Calculated properties

Q: What does GGA-PBE give for SrTaSbO6 in F-43m?
A: The electron effective mass m* is 0.37 m_e.

Q: What does r²SCAN give for Zn3Hg2S2Se3 in R3m?
A: The theoretical energy gap is 0.25 eV.

Task: estimate the PET-OMAD-S (machine-learned potential) result for Cd3PSb in Pmm2.
Answer: mean atomic volume 26.2 Å³/atom

Task: estimate the r²SCAN result for VAgO2 in P41212.
Answer: largest atomic spin magnetic moment 1.820 Bohr magnetons

Q: What does GGA-PBEsol give for ScInGa2O6 in P3m1?
A: The C33 is 278.3 GPa, the C44 is 75.11 GPa, the isotropic Poisson ratio (VRH) is 0.357, the vL (polycrystal) is 6.692 km s⁻¹, the transverse acoustic velocity vT in polycrystalline form is 3.156 km s⁻¹ and the ΘD (elastic) is 467.5 K.

Task: estimate the r²SCAN result for β-GaS in P63/mmc (on the lattice of GaSe).
Answer: theoretical energy gap 1.28 eV
Experiment gives unstrained GaS (beta polytype, hexagonal, P63/mmc) a band gap of 2.53 eV (300 K, photomodulated reflectance).

Task: estimate the r²SCAN result for Sn2MnBa in I4/mmm.
Answer: N(E) within ~0.2 eV of EF 0.807 states/eV per atom and largest atomic spin magnetic moment 4.038 Bohr magnetons

Task: estimate the GGA-PBEsol result for GaLiS2 in P3m1 (remark: doubtful).
Answer: nearest-neighbor distance averaged over all atoms 2.243 Å

Q: What does DFT-LDA give for ordered Ge0.25Si0.75O2 in C2/m?
A: The mean atomic volume is 8.1 Å³/atom.

Task: estimate the PBE+D4 result for KAgO in I4/mmm.
Answer: electron effective mass m* 0.62 m_e

Task: estimate the RPBE result for ordered Cd0.25Zn0.75Te in Cm (-2.25% biaxial strain in the (001) plane, other dimensions held).
Answer: orientationally averaged effective hole mass (harmonic average) 0.199 m_e, E(ε) − E(0) 9.575 meV per atom and average in-plane stress (tensile positive) -2.130 GPa

Q: What does GGA-PBEsol give for ZrNbF6 in Fm-3m (-1.5% biaxial strain in the (001) plane)?
A: The theoretical density is 3.640 g/cc, the nearest-neighbor distance averaged over all atoms is 2.037 Å, the shortest center-to-vertex distance in the Zr coordination polyhedron is 2.029 Å, the longest Zr–X distance (X = first-shell neighbor) is 2.062 Å and the (001) out-of-plane strain is 0.235 %.

Q: What does GGA-PBEsol give for TaBa2ScO6 in P4/mmm?
A: The E_f is -3.27 eV per atom.

Task: estimate the rev-vdW-DF2 result for Sn3CdO4 in P4mm.
Answer: theoretical energy gap 0.44 eV

Q: What does DFT-LDA give for GaAuCl4 in Cmmm?
A: The theoretical energy gap is 0.00 eV.

Task: estimate the MS2 result for CoAlO3 in R-3 (at 3 GPa).
Answer: electron effective mass m* 1.89 m_e